| crystal | space group | case | theory | result | experimental value |
|---|---|---|---|---|---|
| In2Pd3Tm | P-3m1 | - | DFT (PBE) | density 10.59 g/cm³; states at Fermi level 0.44 per eV per atom | - |
| Fe2AgLiTe4 | I-42m | - | r2SCAN+rVV10 | volume 28.6 Å³/atom | - |
| HgNa2O2 | Fddd | - | hybrid DFT (HSE06) | calculated least direct gap 4.07 eV | - |
| CuPS3 | C2/m | - | HSEsol | calculated least direct gap 2.18 eV; density 3.06 g/cm³; energy above competing phases 58 meV/atom | CuPS3 (P42/mnm): band gap = 2.2 eV (298 K, UV-vis diffuse reflectance) |
| Pt5ThGe | R-3 | no spin | DFT (r2SCAN) | density 17.06 g/cm³; cohesive energy 6.34 eV/atom; states at Fermi level 0.37 per eV per atom | - |
| zirconium trihydride | R-3c | - | the learned potential PET-MAD, at its own relaxed structure and not DFT's | volume, as a learned potential alone relaxes it 7.84 Å³ per atom; formation energy, as a learned potential alone relaxes it -0.375 eV per atom; energy above rivals, as a learned potential alone relaxes it 164 meV per atom | - |
| TaNF | P-6m2 | - | DFT (r2SCAN) | density 9.81 g/cm³; energy above competing phases 102 meV/atom; cohesive energy 6.62 eV/atom; states at Fermi level 0.11 per eV per atom | - |
| cerium orthophosphate | I4_1/a | - | DFT (r2SCAN) | density 5.38 g/cm³; energy above competing phases 55 meV/atom; cohesive energy 6.31 eV/atom | CePO4 (P21/c): density = 5.22 g/cm³ (298 K) |
| V2MgO5 | Cmcm | - | r2SCAN+rVV10 | volume 12.5 Å³/atom | - |
| Th2S3-type Ti2O3 | Pnma | - | DFT (r2SCAN) | calculated least direct gap 0.36 eV | - |
| wurtzite lithium bromide | - | - | r2SCAN+rVV10 | calculated least direct gap 5.60 eV | LiBr (Fm-3m): band gap = 7.6 eV |
| PbAg2BaS3 | P2/m | - | hybrid DFT (HSE06) | formation energy -0.88 eV/atom | - |
| dimanganese trioxide | C2/c | - | r2SCAN+rVV10 | density 5.19 g/cm³; energy above competing phases 29 meV/atom; cohesive energy 5.19 eV/atom | Mn2O3 (cubic, Ia-3): density = 4.81 g/cm³ (specific gravity); Mn2O3 (phase not stated): cohesive energy = 4.71 eV per atom (heats of formation) |
| SnPtLi3 | R3m | - | DFT (r2SCAN) | formation energy -0.59 eV/atom | - |
| AlGaGe2Te2 | P-3m1 | - | DFT (r2SCAN) | calculated band gap 0.83 eV | - |
| CrFeAgF7 | Cmc2_1 | - | r2SCAN+rVV10 | largest atomic moment 3.98 μB; magnetisation 0.00 T; lead of parallel spins over the best other order -103 meV per magnetic atom | - |
| bismuth(III) arsenate | C2/c | - | DFT (r2SCAN) | volume 11.3 Å³/atom | BiAsO4 (P21/c): volume = 13.35 Å³/atom (diffraction) |
| delafossite-type copper tantalum nitride | - | - | DFT (PBE) | volume 12.6 Å³/atom | volume = 12.38 Å³/atom (293 K, diffraction) |
| HgBr2 | Cmc21 | - | r2SCAN+rVV10 | density 6.33 g/cm³; cohesive energy 1.78 eV/atom | density = 6.06 g/cm³ (293 K), cohesive energy = 109.1 kcal/mol (298 K) |
| Mn2Rb9Se4Cl5 | I4/mmm | - | r2SCAN+rVV10 | formation energy -1.74 eV/atom | - |
| VMoAs2 | P63/mmc | - | DFT (r2SCAN) | shear modulus 88 GPa; Young's modulus 215 GPa | - |
| NaCu2InI6 | R3 | - | r2SCAN+rVV10 | volume 33.2 Å³/atom | - |
| MnFeCo2As2 | P21/m | - | DFT (PBE) | largest atomic moment 3.02 μB; magnetisation 0.83 T; size of the spin polarisation at Fermi level 40 %; lead of parallel spins over the best other order 72 meV per magnetic atom | - |
| AlCu4Li2Si | P4/mmm | - | the RPA on formation and cohesion (on PBEsol's orbitals) | formation energy by the RPA -0.20 eV per atom; cohesive energy by the RPA 3.12 eV per atom | - |
| Rb2Tl2In | P1 | - | r2SCAN+rVV10 | density 6.08 g/cm³; cohesive energy 1.98 eV/atom | - |
| cadmium germanium nitride | I-42d | - | DFT (r2SCAN) | volume 13.1 Å³/atom | - |
| AlBe2AgTe4 | I-4 | - | hybrid DFT (HSE06) | calculated least direct gap 2.36 eV | - |
| PdLi6Br8 | Pmmm | - | DFT (r2SCAN) | formation energy -1.44 eV/atom | - |
| Hf2GeO6 | C2/c | - | DFT (PBE) | formation energy -2.81 eV/atom | - |
| Na2CaCu3O6 | P-1 | - | DFT (r2SCAN) | density 4.40 g/cm³; cohesive energy 4.17 eV/atom | - |
| rutile titania | - | - | r2SCAN+rVV10 | bulk modulus 241 GPa | bulk modulus = 222 GPa (rutile, K' fixed at 4, high-pressure X-ray diffraction) |
| Tl3TcO5 | R-3 | - | DFT (r2SCAN) | formation energy -1.11 eV/atom | - |